Calculated properties

MACE-MPA-0 (machine-learned potential) gives SrLa₃Si₈ in C222, #21 a B0 of 73 GPa. PBEsol gives InGa₂P₂As in Imm2, #44 a B0 of 73 GPa. PBEsol gives HfTiN2 in P-6m2 a B0 of 283 GPa. SevenNet-l3i5 (machine-learned potential) gives Ni₂InBi in Pmn2₁, #31 a B0 of 98 GPa. MACE-MPA-0 (machine-learned potential) gives monoclinic aluminum niobate a B0 of 162 GPa. rigid-ion Morse (force field) gives ordered Sn₀.₇₅Si₀.₂₅O₂ in P2, #3 a B0 of 215 GPa. PBE predicts that Ge5C3 in P-43m has a B0 of 124 GPa. PET-OMat-S (machine-learned potential) gives WMo₂C₃ in P-6m2, #187 a B0 of 356 GPa. PBEsol predicts that ordered HgTe₀.₂₅Se₀.₇₅ in P-43m, #215 has a B0 of 49 GPa. PBEsol predicts that Ge4TeSe3 in R3m has a B0 of 45 GPa. Experimentally, Ge4TeSe3 (alloy, P63mc) has a bulk modulus of 20 GPa (synchrotron powder XRD in a diamond anvil cell). SevenNet-0 (machine-learned potential) predicts that W₂MoSi₆ in Fmmm, #69 has a B0 of 215 GPa. MACE-MPA-0 (machine-learned potential) predicts that LiSbTiSnO₆ in R3, #146 has a B0 of 89 GPa. PBEsol gives ordered Si₀.₅Sn₀.₂₅Ge₀.₂₅ in P31m, #157 a B0 of 71 GPa. PBE predicts that ordered Sn₀.₅Ge₀.₅O₂ in Cmmm, #65 has a B0 of 188 GPa. MACE-MPA-0 (machine-learned potential) predicts that CoIr in C2/m has a B0 of 274 GPa. MACE-MPA-0 (machine-learned potential) predicts that ordered Sn₀.₅Si₀.₅O₂ in Cmmm, #65 has a B0 of 227 GPa.